Calculated properties

orthorhombic LuN$_2$OTa in Ima2, #46, cell parameters taken from LaTaN$_2$O by HSE06 hybrid DFT → calculated band gap 2.44 eV
orthorhombic AgAsMgO$_4$ in Cmcm, #63 by HSE06 hybrid DFT → calculated band gap 2.93 eV
CsKCd2P2 in P-3m1 by r²SCAN0 → calculated band gap 1.93 eV
monoclinic BaCO3 in P21/m, at 4 GPa by HSE06 hybrid DFT → calculated band gap 6.39 eV
stannite copper zinc tin selenide, +2% biaxial (110) strain at constant perpendicular cell length by DFT-LDA → calculated band gap 0.00 eV [experimental value: unstrained Cu2ZnSnSe4 (kesterite, I-4): band gap 0.96 eV (direct, at zone centre, optical absorption)]
rhombohedral Ge$_2$NiPtTi$_2$ in R3m, #160, uniaxial strain ∥ [0001]: +2% by AM05 → calculated band gap 0.72 eV
rhombohedral zinc carbodiimide in R$\bar{3}$m, #166, (11$\bar{2}$0) plane strained biaxially by -2.4% by B3LYP → calculated band gap 3.58 eV [experimental value: unstrained ZnCN2 (I-42d): band gap 4.32 eV (indirect gap)]
orthorhombic Bi$_4$O$_4$STe in Cmmm, #65 by HSE06 hybrid DFT → calculated band gap 0.87 eV
cubic beryllium telluride in Fm$\bar{3}$m, #225 by OFR2 → calculated band gap 0.00 eV [experimental value: BeTe (zinc blende, F-43m): band gap 2.8 eV (300 K, indirect, optical reflection)]
monoclinic niobium(IV) sulfide in C2/m, #12 by TASK → calculated band gap 0.00 eV [experimental value: NbS2 (phase not stated): band gap 0 eV (a metal, no gap)]
tetragonal Ge$_2$Ti$_2$VZr in P$\bar{4}$m2, #115, (001) plane strained biaxially by -0.5% by HSEsol → calculated band gap 0.00 eV
LiCa2AsO in P4/mmm, on the lattice of LiCa2PO by PBEsol+D3 (remark: doubtful: the gap is so narrow that the bands may be crossed or inverted) → calculated band gap 0.10 eV
triclinic Ge$_3$SSe$_2$ in P$\bar{1}$, #2 by r²SCAN+rVV10 → calculated band gap 0.16 eV
tetragonal HgK$_2$Se$_4$Sn in I$\bar{4}$2m, #121, (001) plane strained biaxially by -3% by r²SCAN+rVV10 → calculated band gap 1.71 eV [experimental value: unstrained HgK2Se4Sn (tetragonal): band gap 2.01 eV]
HfZrB4 in Immm by HSE06 hybrid DFT → calculated band gap 0.00 eV
monoclinic Cd$_2$O$_4$V in C2/m, #12 by HSE12 → calculated band gap 3.38 eV